Simulation summary

With DLPNO-CCSD(T)/CBS//B3LYP-D4 plus ωB97M-V/SMD solvation, we obtain for the reaction of F⁻(aq) with the low-k SiOCH model cluster Si(OH)₃-CH₃ that breaks the Si–C bond (plus 3 explicit H2O, etchant conc. 1 M, proceeding associatively) (remark: this method missed its lab check; the change with temperature is unreliable) a log10(k_Eyring/s⁻¹) per bond at 80 °C with 1 mol/L etchant of -12.5.
With RPBE//r2SCAN+rVV10, we obtain for a restructured, hydroxylated h-La₂O₃(0001) surface bearing OH, after OH-to-F exchange at 5.0 sites per nm² (in-plane supercell area: 1.20 nm2) a change in the vacuum level from the unmodified surface, with potentials aligned deep in the slab of 0.56 eV.
With rev-vdW-DF2, we obtain for SiBr2CH3 adsorbed on Mo(110) (remark: this method missed its lab check; some starts fell apart, so it may be short-lived) a formation energy (gas-phase reference states: CH₄, SiH₄, HBr, H₂) of -2.29 eV.
Calculations on polar orthorhombic (Pca21) HfO₂ with Mg on 3.12% of the cation sites and compensating vacancies on 1.56% of the O sites (-3% biaxial strain relative to the polar phase's (001) plane, lowest-energy orientation for this phase, one Hf₃₁MgO₆₃ SQS cell) with HSE06 on r2SCAN+rVV10 geometries (remark: not checked against measurements) yield an energy relative to the polar o-phase (Pca2_1) film of -72.1 meV per formula unit.
Calculations on C_O in ordered Hf₀.₅Zr₀.₅O₂ (space group Pc) (polar orthorhombic phase, Hf and Zr in alternate (001) planes, charge +1, spin 1/2, on the O site with 2 Hf and 2 Zr at a mean 2.19 Å, about C1 symmetry, nucleus: O with 2 Hf at 2.13 to 2.23 Å and 2 Zr at 2.15 to 2.24 Å, 2.79 Å from the atom with the most spin) with HSE06 (remark: this charge is never the stable one) yield a ¹⁷O HFC principal value Aii (lowest in magnitude) of -5.17 MHz, a ¹⁷O principal hyperfine coupling constant (middle by magnitude) of -5.25 MHz, a ¹⁷O HFC principal value Aii (greatest in magnitude) of -13.9 MHz and a core-polarisation term of the isotropic ¹⁷O HFCC of 2.06 MHz.
With HISS, we obtain for N on O's site in amorphous In-Ga-Zn oxide (In:Ga:Zn = 3:1:1) (at an O site originally bonded to In at 2.03 Å, In at 2.06 Å, In at 2.09 Å, Fermi level at the conduction band minimum, against ½N2 and ½O2) (remark: a learned potential made the glass; not checked against measurements, and a related check on crystals missed; one site in one model) a charged-state formation energy (q = +1) of 5.50 eV and a charged-state formation energy (q = -1) of 4.30 eV.
Calculations on the reaction N-H* + MoOCl4 → N-MoOCl3* + HCl on AlN(0001) with 3/4 ML NH₂ and 1/4 ML NH₃ on the top-layer Al atoms (1.00 nm² periodic slab, gas held at 10 Pa) with transition-state theory on optB88-vdW//r2SCAN+rVV10 (remark: r2SCAN+rVV10 missed its lab check on sticking probabilities; other bonds change too; the adsorbed by-product has given its proton to another atom; the polar slab has an unscreened field) yield a log10 of the reverse rate constant in s⁻¹ at 250 °C of 4.4.
With optB88-vdW//rev-vdW-DF2, we obtain for AlCl3 (space group C2/m) (remark: not checked against measurements) a formation enthalpy of -1.80 eV/atom. In experiments on it, the formation enthalpy is -704.3 kJ/mol (298.15 K, evaluated thermochemical table).
Calculations on the gas-phase dissociative electron attachment e⁻ + (SiMeCl2)2 → SiMeCl2⁻ + SiMeCl2 (parent molecule: 1,1,2,2-tetrachloro-1,2-dimethyldisilane) with CCSD(T)//ωB97X-D3(BJ) (remark: not checked against measurements) yield a 0 K thermochemical limit for the reaction of 1.22 eV.
Calculations on H_P in cubic AlP (neutral, H relaxed off-center, resembling a vacancy-interstitial pair) with r2SCAN + T-matrix and Boltzmann transport (remark: this method missed its lab check) yield a phonon thermal conductivity at room temperature and a defect density of 1 × 10¹⁷ cm⁻³ of 105 W m⁻¹ K⁻¹, a lattice thermal conductivity at room temperature for a defect concentration of 1 × 10¹⁸ cm⁻³ of 102 W m⁻¹ K⁻¹, a κL at room temperature with 1 × 10¹⁹ defects/cm³ of 82.5 W m⁻¹ K⁻¹, a phononic thermal conductivity at room temperature with 1 × 10²⁰ defects per cubic centimeter of 38.5 W m⁻¹ K⁻¹ and a lattice thermal conductivity κL (300 K, 1e21 defects/cm³) of 12.4 W m⁻¹ K⁻¹.
Calculations on the gas-phase dissociative electron attachment e⁻ + TaOBr → TaO + Br⁻ with PBE0-D3(BJ)//ωB97X-D3(BJ) (remark: not checked against measurements; a ground state's spin is unsure) yield a 0 K thermochemical limit for the reaction of 0.65 eV.
With scalar-relativistic r2SCAN, we obtain for a single gas-phase pair of neutral In and Hg atoms (screened-to-unscreened ratio of the internuclear potential, for the lowest state found) (remark: not checked against measurements) a screening function at an interatomic distance of 1.5 Å of 0.00107, a screening function at an interatomic distance of 1.6 Å of 0.000742, a screening function at an interatomic distance of 1.8 Å of 0.000351, a screening function at an interatomic distance of 2 Å of 0.000156, a screening function at an interatomic distance of 2.2 Å of 6.02e-05 and a screening function at an interatomic distance of 2.4 Å of 1.39e-05.
With RPBE//rev-vdW-DF2, we obtain for atomic O adsorbed on Ru(0001) precovered with 1.3 dmpd per nm² (1.59 nm² cell, dmpd: 2,4-dimethylpentadienyl) (remark: the same calculation in rev-vdW-DF2 missed its lab check on clean surfaces) an energy of formation from H₂O(g) and H₂(g) of -0.15 eV.
With RPBE//rev-vdW-DF2, we obtain for SiF4 adsorbed on Si-terminated TaSi2(10-12) (remark: the same calculation in rev-vdW-DF2 missed its lab check) an adsorption energy E_ads (negative = bound) of 0.08 eV and a ΔEf (vs. HF(g), SiH₄(g), H₂(g)) of -4.55 eV.
With HSE06 on r2SCAN+rVV10 geometries, we obtain for layered hexagonal phase of AlN containing magnesium at 16.7% and vanadium at 8.33% of the cation sites, constrained to stay flat (unstressed, disorder represented by a single Al₃₆Mg₈V₄N₄₈ quasirandom cell) (remark: not checked against measurements) a total energy relative to the wurtzite structure of 148.8 meV per formula unit.
Calculations on an O atom (bonded to 2 In and 1 Ga at 1.83 to 2.23 Å) in amorphous InGaZnO₄ with a low mass density of 5.53 g cm⁻³ (non-defective cell, melt-quench realization 5) with r2SCAN with semicore states (remark: such values missed their lab check; a learned potential made the glass) yield a nuclear quadrupole coupling constant C_Q of ¹⁷O of 5.71 MHz.
With ωB97X-D3(BJ), we obtain for an intermediate minimum on the potential energy surface for the gas-phase oxidative addition RhCl(CO)₂ + SiH₄ → RhH(SiH₃)Cl(CO)₂ (singlet, both breaking and forming bonds present) a S_rel (298 K, 1 bar, separated reactants as zero) of -135.8 J/(mol K) and a sum of Hirshfeld charges on the atoms of the first reactant of 0.02 e.
Calculations on Cr_Si in α-Si₃N₄ (Wyckoff position 6c, coordinated by 4 N at an average distance of 1.74 Å, most favourable growth conditions, Δμ_Cr = -0.72 eV and Δμ_Si = -1.6 eV relative to the elemental phases) with r2SCAN with HSE06 band edges (remark: a lower state may be missing; not checked against measurements) yield a defect formation energy of the -2 charge state for EF at the valence band edge of 9.92 eV.
With r2SCAN+rVV10, we obtain for a Sn atom (bonded to 4 C) of gaseous tetramethyltin (SnMe4) (free gas-phase molecule) an internuclear distance of the tin-carbon bond of 2.15 Å.
With HSE06 on r2SCAN geometries, we obtain for an O atom (bonded to 4 In; 2.22 Å from the defect) at an O vacancy (charge 0; the missing O was bonded to 4 In; nearest metals In at 1.7 Å, In at 1.9 Å, In at 2.4 Å, In at 2.7 Å and In at 3.5 Å) in amorphous indium gallium zinc oxide with an atomic ratio of In:Ga:Zn = 4:1:1 (remark: such values missed their lab check; a learned potential made the glass; the sign means little, as η is near 1) a nuclear quadrupole coupling constant C_Q of ¹⁷O of -1.79 MHz.
With harmonic transition-state theory on optB88-vdW//rev-vdW-DF2, we obtain for the loss of one Cl atom from adsorbed SiCl₂CH₃ to the Co/Si-terminated CoSi(100) surface, leaving SiClCH₃* and Cl* (remark: the same calculation in rev-vdW-DF2 missed its lab check on barriers) a log10 kf(200 °C) in s⁻¹ of 11.1, a log10 kf(300 °C) in s⁻¹ of 11.5, a log10 kf(400 °C) in s⁻¹ of 11.7 and a log10 of the site-normalized backward rate constant in s⁻¹ at unit coverages, 300 °C of 13.1.
With harmonic transition-state theory on optB88-vdW//rev-vdW-DF2, we obtain for SiClI₂_ad → SiClI_ad + I_ad on RhSi(011) (MnP-type, Si-terminated, axes b < a < c) (remark: the same calculation in rev-vdW-DF2 missed its lab check on barriers; no saddle, as the path falls straight to the products; a reactant or product has no intact minimum) a log10 of the site-normalized backward rate constant in s⁻¹ at unit coverages, 300 °C of 8.1.
Calculations on gaseous PtI3 (name: platinum triiodide) with B2GP-PLYP-D3(BJ)//ωB97X-D3(BJ) (remark: not checked against measurements) yield a vertical ionization potential of 8.52 eV and an EA_ad of 3.76 eV.
Calculations on H₂S on C-type (bixbyite) Y₂O₃(111) after fluorination to 9.3 F per square nanometre (molecular adsorption, coverage 0.52 nm⁻²) with r2SCAN+rVV10 (remark: one of several forms of this termination; at best metastable, as a reacted form is lower in r2SCAN+rVV10) yield an E_def(surface) of 0.06 eV, an adsorbate preparation energy of 0.00 eV, an interaction energy between the deformed adsorbate and the deformed surface of -0.60 eV, an adsorption energy contribution from nonlocal vdW correlation of -0.13 eV, a ZPE change on adsorption of 0.07 eV and an ω_max of the adsorbate (harmonic) of 2696 cm^-1.